(11-20)-oriented HfTaC2 surface (R-3m, no. 166), 8.0 Å film by r²SCAN => work function 3.64 eV
ordered Sn0.25Ge0.125Si0.625 (Pm, no. 6) by GFN1-xTB (tight binding) => shear modulus (Hill average) 32.68 GPa, Young's modulus (Hill average) 86.17 GPa, highest zone-centre vibration of the computed cell 481.5 cm⁻¹, energy of mixing from Sn3Si5 and Ge3Si5 in the Pm structure -71.21 meV/atom
(010)-oriented ordered Ga0.5Al0.5Sb surface (Pmc21, no. 26), 15.0 Å film by r²SCAN => surface energy 0.57 J/m²
Mn2AlB2 MAB phase (Cmmm) by PBEsol => lattice constant a 2.872 Å, lattice constant b 11.00 Å, lattice constant c 2.797 Å [expt.: a = 2.918, b = 11.038, c = 2.893 Å (orthorhombic Fe2AlB2-type MAB phase, single crystal, on the paper's own axes)]
(010)-oriented Fe3CoPtNi surface (Amm2, no. 38), 7.4 Å film by r²SCAN => net magnetic moment 2.02 μB per atom
beta-NaBH4 (P42/nmc, no. 137), neutral missing H atom, 24-atom cell by AM05 => computed widest gap near the Fermi level 2.734 eV, computed gap between filled and empty levels 1.215 eV
ZrTiO4 (P21212), (010) surface, 10.3 Å film by revPBE => electron affinity 3.75 eV
tetragonal SiS2 (I-42d), (110) surface, 12.0 Å film by PBE => mean distance to the nearest neighbour 2.105 Å, distance between the film's outermost nuclei 11.85 Å, shortest distance between two atoms 1.953 Å
AlSb, (110)-oriented film, about 8 Å thick, with P for the outermost Sb by HSE06 => computed band gap 0.00 eV
roquesite (CuInS2), (110)-oriented surface, 7.9 Å film by CHGNet 0.3.0 (machine-learned potential) => surface energy 0.21 J/m²
WC (P63/mmc, no. 194) by LDA (remark: doubtful: it includes the strain energy of another functional's geometry) => formation energy -0.01 eV per atom [expt.: WC (hexagonal, P-6m2): formation enthalpy = -38.1 kJ/mol (298 K, error above 10%)]
ordered Sn0.75Ge0.25S2 (P2/m, no. 10), 2D form, 2 layers by r2SCAN+D3(BJ) => ionization potential 6.91 eV